Simulation summary

1T-silicon ditelluride (P-3m1) was studied in LDA, where its volume equals 26.2 Å3/atom.
Within r²SCAN+D3(BJ)-ATM, H2 Rb2 Te1 (C2/c) (-0.8% biaxial strain in the (100) plane) is found to have a volume of 30.6 Å3/atom.
zinc-blende BeSe (F-43m) (+2.4% biaxial strain in the (111) plane) was studied in GGA-PBEsol, where its volume equals 17.5 Å3/atom.
Within r²SCAN, tin lead gold iodide (SnPbAuI7) (P1) is found to have a volume of 40.8 Å3/atom.
Within PET-OMat-S (machine-learned potential), molybdenum dinitride (P6_3/mmc) (at 2.5 GPa) is found to have a volume of 9.5 Å3/atom.
Within GGA-PBEsol, intermetallic Fe3Mo3Pt2 (R32) is found to have a volume of 13.5 Å3/atom.
RbKBr2 (Fm-3m) was studied in r²SCAN, where its volume equals 33.4 Å3/atom.
Within SOGGA, AuCu2Sn (Amm2) is found to have a volume of 15.4 Å3/atom.
Within rev-vdW-DF2, 2H-tungsten disulfide is found to have a volume of 17.9 Å3/atom. In the lab, it shows a volume of 17.68 Å³/atom (diffraction).
Within HSE06, indium gallium phosphide (In5Ga2P7) (I-4m2) is found to have a volume of 24.1 Å3/atom.
S2 Se3 Te1 Zr3 (P3m1) was studied in LDA, where its volume equals 23.5 Å3/atom.
Within vdW-DF3-opt2, Li2TeSeO6F2 (Cm) is found to have a volume of 14.1 Å3/atom.
intermetallic Ba6NaCd2In3 (Immm) was studied in GGA-PBEsol, where its volume equals 37.0 Å3/atom.
Within PET-OMat-S+D3(BJ) (machine-learned potential), calcium nitride chloride (R-3m) is found to have a volume of 18.6 Å3/atom.
intermetallic MoPd2Au2 (P-3m1) was studied in EAM (force field), where its volume equals 16.2 Å3/atom.
As2 Ga3 N1 (I-4m2) (+1% biaxial strain in the (001) plane) was studied in r²SCAN, where its volume equals 18.6 Å3/atom.
magnesium gallium bismuth oxide (Mg2GaBiO6) (R3) was studied in AM05, where its volume equals 11.0 Å3/atom.
palladium diphosphide (C2/c) (-1.6% uniaxial strain along [001]) was studied in GGA-PBEsol, where its volume equals 16.3 Å3/atom.
Within r²SCAN+SOC, K4 Pt2 S3 Se1 (C2) is found to have a volume of 24.9 Å3/atom.
niobium tungsten titanium carbide (NbWTi2C4) (R3m) was studied in GGA-PBEsol, where its volume equals 10.3 Å3/atom.
tantalum pentoxide (Cmmm) was studied in GGA-PBEsol, where its volume equals 13.8 Å3/atom. Experiment gives Ta2O5 (Pmmm) a volume of 12.73 Å³/atom (diffraction).
Within HSE06, intermetallic SrZn2 (P6/mmm) is found to have a volume of 25.9 Å3/atom. Experimentally, SrZn2 (Imma) has a volume of 24.28 Å³/atom (diffraction).
Cs4 I1 P1 (R-3m) was studied in PET-OMat-S (machine-learned potential), where its volume equals 59.0 Å3/atom.
CdTi (P-6m2) was studied in GGA-PBEsol, where its volume equals 18.5 Å3/atom. As measured, CdTi (P4/nmm) has a volume of 18.88 Å³/atom (diffraction).
As1 O4 P1 (Cmcm) was studied in PBEsol+D3, where its volume equals 12.0 Å3/atom. Experimentally, As1 O4 P1 (Pnma) has a volume of 12.71 Å³/atom (diffraction).
niobium nickel silicide (NbNi2Si2) (I4/mmm) was studied in r²SCAN, where its volume equals 12.8 Å3/atom.
magnesium platinum phosphide (MgPt5P) (P4/mmm) was studied in vdW-DF-C09, where its volume equals 15.2 Å3/atom.
intermetallic Mg4ZnCd3Ga4 (P-43m) was studied in HSEsol, where its volume equals 21.1 Å3/atom.
yttrium scandium gallium nitride (YScGa2N4) (P4mm) was studied in r²SCAN+D3(BJ)-ATM, where its volume equals 11.5 Å3/atom.
Within r²SCAN+D3(BJ)-ATM+SOC, S1 Se4 Zn5 (R3m) is found to have a volume of 21.8 Å3/atom.
Within GGA-PBEsol, aluminum indium nitride (AlInN2) (P-4m2) (+3% uniaxial strain along [100]) is found to have a volume of 12.9 Å3/atom.
As1 Ba1 O6 Sb1 (P312) was studied in TM, where its volume equals 14.7 Å3/atom.